DFT results

C3H12AlN (R3m) by DFT-LDA (remark: doubtful) → CBM effective mass 1.90 m_e
Y3Ga2SnGe (Cm) by HSE06 hybrid DFT → density of electronic states g(E) within roughly 0.2 eV on either side of the Fermi level 0.418 states/eV per atom
HfNb₄ (C2/m), at the lattice parameters of TiNb₄ by r2SCAN+SOC → density of electronic states g(E) within roughly 0.2 eV on either side of the Fermi level 1.246 states/eV per atom
TiSe2 (P63mc), -3% biaxial strain in the (0001) plane, other dimensions held by HSE06+D3(BJ) → computed band gap 0.0 eV; vs measured: unstrained TiSe2 (P-3m1): band gap = 0.07 eV
InAlO2 (Cm) by MACE-MPA-0 (machine-learned potential) → incompressibility 21 GPa
Sc₅BiSiSe₃S₂ (Cm) by DFT (PBEsol) → cell volume per atom 21 A^3/atom
PtPdIn4 (P4/mmm) by r2SCAN meta-GGA → crystal density 9.596 g/cm^3, average nearest-neighbor distance 2.774 Å, a 4.525 Å, c-axis length 6.430 Å, average In-site bond length (4 nearest neighbors) 2.775 Å
Ba₂HgMoO₆ (I4/m) by HSE06 hybrid DFT (remark: doubtful: two programs disagree under PBEsol) → computed band gap 3.0 eV